{"compound": "Ti3ZrNb2N6 (titanium zirconium niobium nitride)", "space_group": "P3m1", "method": "PET-OMat-S (machine-learned potential)", "mean atomic volume [Å3/atom]": 10.5}
{"compound": "EuSn3 intermetallic", "space_group": "P4/mmm", "method": "DFT (PBEsol)", "mean atomic volume [Å3/atom]": 25.6}
{"compound": "Cu2NI", "space_group": "I-4m2", "method": "DFT-LDA", "mean atomic volume [Å3/atom]": 18.6}
{"compound": "W4S3Se5", "space_group": "Cm", "system": "-1.5% uniaxial strain along [010]", "method": "PET-OMat-S+D3(BJ) (machine-learned potential)", "mean atomic volume [Å3/atom]": 18.9}
{"compound": "Co2PGe", "space_group": "P-6m2", "method": "DFT-LDA", "mean atomic volume [Å3/atom]": 12.0}
{"compound": "Zn3InAlO6 (zinc indium aluminum oxide)", "space_group": "R3m", "system": "-2% biaxial strain in the (0001) plane", "method": "DFT (PBEsol)", "mean atomic volume [Å3/atom]": 11.2}
{"compound": "HgZnS2 (mercury zinc sulfide)", "space_group": "P3m1", "system": "+1.6% uniaxial strain along [0001]", "method": "PW91", "mean atomic volume [Å3/atom]": 23.1}
{"compound": "In2B3N3As2", "space_group": "R3m", "system": "at 1.5 GPa", "method": "rVV10", "mean atomic volume [Å3/atom]": 13.3}
{"compound": "wurtzite mercury telluride", "measured": "HgTe (F-43m): volume 33.50 Å³/atom (diffraction)", "method": "DFT (PBEsol)", "mean atomic volume [Å3/atom]": 34.8}
{"compound": "Ru7Ag3 intermetallic", "space_group": "P-6m2", "method": "SevenNet-0 (machine-learned potential)", "mean atomic volume [Å3/atom]": 15.1}
{"compound": "TaReS2Te2", "space_group": "Imm2", "system": "+1.5% biaxial strain in the (010) plane", "method": "r2SCAN meta-GGA", "mean atomic volume [Å3/atom]": 23.5}
{"compound": "Co2FeCd", "space_group": "Fm-3m", "method": "SevenNet-0 (machine-learned potential)", "mean atomic volume [Å3/atom]": 13.2}
{"compound": "Ti2PtPdSi4", "space_group": "Pm", "system": "at 7.5 GPa", "method": "DFT (PBE)", "mean atomic volume [Å3/atom]": 14.2}
{"compound": "lanthanum tantalate", "space_group": "Cmmm", "measured": "LaTaO4 (Cmc21): volume 13.63 Å³/atom (diffraction)", "method": "DFT (PBEsol)", "mean atomic volume [Å3/atom]": 14.6}
{"compound": "PbZr3O4H6", "space_group": "Fm-3m", "system": "at 12 GPa", "method": "DFT (PBEsol)", "mean atomic volume [Å3/atom]": 9.9}
{"compound": "antimony(III) telluride", "space_group": "R-3m", "system": "at 3 GPa", "measured": "Sb2Te3 (R-3m) at ambient pressure: volume 31.97 Å³/atom (302 K, diffraction)", "method": "PBE+D3(BJ)", "mean atomic volume [Å3/atom]": 29.4}